Computed values

crystal & space group & system & method & remark & result & lab value \\
\hline
InS (indium monosulfide) & P$\bar{6}$m2 & 2D slab, 2 layers & HSEsol & - & calculated direct gap E$_g$,dir 2.211 eV & bulk InS (β, orthorhombic): smallest direct gap 2.58 eV \\
Zn$_5$CdTeS$_2$Se$_3$ & Cm & - & GLLB-SC & - & electron effective mass 0.15 m0 & - \\
ferroelectric LiTaO3 & R3c & - & PBE0@PBE & - & calculated band gap E$_g$ 6.3 eV & band gap 4.53 eV (powder, diffuse reflectance) \\
ordered AlP$_{0.25}$As$_{0.75}$ & Pmm2 & - & SCAN & - & calculated largest eigenvalue gap in the neighborhood of the Fermi level 1.623 eV; calculated energy separation between the highest filled and lowest empty states 1.623 eV & - \\
Cd2ZnS3 & C2 & (100) surface, 12.0 Å film & r²SCAN & - & mean nearest-neighbor separation 2.384 Å; vertical distance between the film's topmost and bottommost nuclei 10.49 Å; minimum distance between any two atoms 2.258 Å & - \\
InB2P2As & I-4m2 & neutral P vacancy, 30-atom cell & PBE & - & N(E) within ~0.4 eV of E$_F$ 0.179 states/eV per atom & - \\
Ag & Fm-3m & (111) surface, 14.0 Å film & r²SCAN & - & N(E) within ~0.2 eV of E$_F$ 0.266 states/eV per atom & - \\
GeSi$_{13}$ & Cm & neutral germanium antisite on the silicon site (Ge$_\text{Si}$) (site 3 of 13), 42-atom cell, Si-rich & PBE & doubtful: it includes the strain energy of another functional's geometry & defect formation enthalpy ΔH$_f$ -0.1 eV & - \\
RuNiCo$_2$Si$_8$ & P4/mmm & - & RPBE & doubtful: it includes the strain energy of another functional's geometry & mixing energy relative to Ni$_3$RuSi$_8$ and Co$_3$RuSi$_8$ in the Pm$\bar{3}$m structure -6.477 meV atom⁻¹ & - \\
PtS$_2$ (platinum disulfide) & P$\bar{3}$m1 & 2D slab, 1 layer & PBE & - & ionization potential (IP) 6.2 eV & - \\
SiSSe & - & bismuth replacing selenium (Bi$_\text{Se}$) in a sheet, 1 in 12 & HSE06 & - & calculated largest eigenvalue gap in the neighborhood of the Fermi level 0.817 eV; calculated energy separation between the highest filled and lowest empty states 0.000 eV; max. atomic spin moment m$_s$ 0.165 μB & - \\
Sn$_2$S$_2$SeTe & - & 2D slab & PBE & doubtful & vacuum work function 5.0 eV & - \\
Bi$_5$Sb$_3$S$_6$Se$_6$ & - & 2D slab & LDA & doubtful: it includes the strain energy of another functional's geometry & ΔE$_{mix}$ vs. isostructural 2D Bi$_4$S$_3$Se$_3$ and 2D Sb$_4$S$_3$Se$_3$ 1.685 meV atom⁻¹ & - \\
WC-type niobium nitride & - & (11$\bar{2}$0) face, 5.9 Å film & PBE & - & E$_{surf}$ 2.8 J m-2 & - \\
ordered AlSe$_{0.5}$S$_{0.5}$ & - & 2D slab & r²SCAN & - & E$_{vac}$ − E$_{CBM}$ 3.9 eV & - \\
3R-MoS2 & R3m & sheet, 2 layers & r2SCAN+D3(BJ) & doubtful & E$_{vac}$ − E$_{CBM}$ 4.3 eV & MoS2 (P63/mmc): electron affinity 4 eV \\
wurtzite aluminum phosphide & - & tellurium replacing phosphorus (Te$_\text{P}$), 1 in 18 & PET-OMat-S (machine-learned potential) & - & substitutional energy 1.0 eV & - \\
IrBa$_2$O$_4$ & I4/mmm & neutral interstitial barium (Ba$_\text{i}$), 35-atom cell, from the pure elements & LDA & - & defect formation enthalpy ΔH$_f$ 1.9 eV & - \\
Au (gold) & - & (311)-oriented film, about 9 Å thick, with Pt for the outermost Au & PBEsol & - & N(E) within ~0.2 eV of E$_F$ 0.572 states/eV per atom & - \\
TaCr$_3$CN$_3$ & P3m1 & phosphorus replacing carbon (P$_\text{C}$), 1 in 4 & LDA & - & N(E) within ~0.4 eV of E$_F$ 0.481 states/eV per atom; total spin moment per cell 0.000 μB; max. atomic spin moment m$_s$ 0.000 μB & - \\
KCl (potassium chloride) & - & (110)-oriented film, about 9 Å thick, with Cs for the outermost K & PBE & - & E$_{vac}$ − E$_{CBM}$ 1.0 eV & - \\
ordered AlP$_{0.4}$As$_{0.6}$ & R3m & (11$\bar{2}$0) face, 5.9 Å film & r²SCAN & - & E$_{vac}$ − E$_{CBM}$ 5.0 eV & - \\
Al$_2$InScZn$_2$O$_8$ & C2/m & - & PBEsol & - & polycrystalline longitudinal sound velocity 7.340 km s⁻¹; v$_t$ (polycrystal) 3.960 km s⁻¹; elastic-constant Debye temperature T$_D$ 594.7 K & - \\
TiHf$_2$C$_3$ & I4/mmm & nitrogen replacing carbon (N$_\text{C}$) (next to 5 Hf and 1 Ti), 1 in 15 & optB86b-vdW & doubtful: it includes the strain energy of another functional's geometry & substitutional energy -2.4 eV & - \\